Computed values

[r2SCAN] Ga₉Al₇O₂₄ (gallium aluminum oxide) (Pm): bulk modulus = 192 GPa
[r2SCAN] LiFeB₄ (lithium iron boride) (Pbam), spin-restricted: density = 3.61 g/cm³, cohesive energy = 5.26 eV/atom, states at Fermi level = 0.284 per eV per atom
[HSEsol] BaSc2Se4 (Pnma): formation energy = -2.1 eV/atom
[r2SCAN] KNa11BiNb3O16 (Cm), (021) surface: surface energy = 0.5 J/m2
[r2SCAN] Pt₂SnGe (platinum tin germanide) (P-6m2): net magnetic moment = 0.0 μB/atom
[r²SCAN+rVV10] gallium oxide (R-3m): shear modulus = 30 GPa, Young's modulus = 80 GPa; vs measured: Ga2O3 (C2/m): Young's modulus = 209.3 GPa (single crystal, resonant ultrasound spectroscopy); Ga2O3 (β, C2/m): shear modulus = 88 GPa (single crystal)
[HSE06] Sr₂MoH₆ (strontium molybdenum hydride) (R-3m): formation energy = -0.4 eV/atom
[r2SCAN] Sr₁₅GeO₁₆ (R3m): density = 4.98 g/cm³, energy above competing phases = 57 meV/atom, cohesive energy = 5.23 eV/atom
[r²SCAN+rVV10] full-Heusler Na₂TlSb: density = 5.91 g/cm³, energy above competing phases = 8 meV/atom, cohesive energy = 2.26 eV/atom
[r²SCAN+rVV10] CsAgTe (cesium silver telluride) (C2/m): volume = 38 Å³/atom
[r2SCAN] CsInO₂ (cesium indium oxide) (Pna2₁), (100)-oriented surface: surface energy = 0.7 J/m2
[r²SCAN+rVV10] BaLa₅Te₆ (barium lanthanum telluride) (P4/nmm): volume = 35 Å³/atom